Computed values

At the PBEsol on HSE06 bands + spin-orbit coupling level, Al2PSb in P-4m2 (+1% uniaxial strain along [100]) shows an electron mobility at 300 K (along the stress) of 878.9 cm²/(V s).

At the PBEsol on HSE06 bands + spin-orbit coupling level, zinc-blende AlAs shows an electron mobility at 300 K (mean over directions) of 465.7 cm²/(V s) and a hole mobility at 300 K (mean over directions) of 189.3 cm²/(V s). In the lab, it shows an electron mobility of 280 cm²/(V s) (zincblende, 300 K) and a hole mobility of 200 cm²/(V s) (zincblende, 300 K, intrinsic).

According to PET-MAD-S 1.6 (machine-learned potential), sellaite (MgF2) (-1% [001] uniaxial strain) has a volume of 10.8 Å³ per atom. Measurements on unstrained MgF2 (P42/mnm) find a volume of 10.88 Å³/atom (diffraction).

At the DFT (PBE) level, zinc-blende GaP (biaxially strained by +1.6% in the (001) plane) shows a hole mass (harmonic mean over directions) of 0.202 m_e, an energy relative to the unstrained cell of 4.476 meV/atom and a mean in-plane stress, positive in tension of 2.010 GPa. Measurements on unstrained GaP (sphalerite, F-43m) find a hole mass of 0.67 m_e.

At the r2SCAN meta-GGA level, AgCuSn2 in P3m1 (remark: doubtful) shows a mean Fermi velocity of 9.570 10⁵ m/s.

According to DFT (PBEsol), hexagonal TaB2 ([1-100]–[0001] shear strain: +3.6%) has a phonon-limited resistivity at 300 K of 10.1 μΩ cm. When unstrained TaB2 (P6/mmm) is measured, the resistivity is 37.4 μΩ cm (293 K).

At the r2SCAN meta-GGA level, CuAu-I Ga0.5Al0.5As (+1.6% [001] uniaxial strain) shows a hole mass (harmonic mean over directions) of 0.188 m_e, an energy relative to the unstrained cell of 1.386 meV/atom and a uniaxial stress, positive in tension of 1.316 GPa.

According to DFT (PBEsol), HfSiTe in P4/nmm has a density of 8.793 g/cm³, a mean distance to the nearest neighbour of 2.743 Å, a lattice constant a of 3.638 Å, a lattice constant c of 9.538 Å and a mean distance from the Te site to its 5 nearest neighbours of 3.040 Å. As measured, it has a density of 8.47 g/cm³ (calculated from lattice parameters) and a = 3.67, c = 9.73 Å (diffraction).

At the MACE-MPA-0 (machine-learned potential) level, In in I4/mmm (+2.4% uniaxial strain along [100]) (remark: doubtful) shows an energy relative to the unstrained cell of 0.376 meV/atom and a uniaxial stress, positive in tension of 0.191 GPa.

According to r2SCAN meta-GGA, LaAg in Pm-3m has a volume of 27.8 Å³ per atom. In the lab, LaAg (Pm-3m) shows a volume of 26.58 Å³/atom (diffraction).

According to DFT (PBEsol), NaInSe2 in R-3m (P = 4 GPa) has an elastic constant C33 of 80.16 GPa, an elastic constant C44 of 34.67 GPa, a Poisson's ratio (Hill average) of 0.274, a longitudinal speed of sound in a polycrystal of 4.296 km/s, a transverse speed of sound in a polycrystal of 2.399 km/s and an elastic Debye temperature of 283.9 K.

According to HSE06 hybrid DFT, In2ScN3 in P-3m1 has a calculated smallest direct gap of 2.348 eV.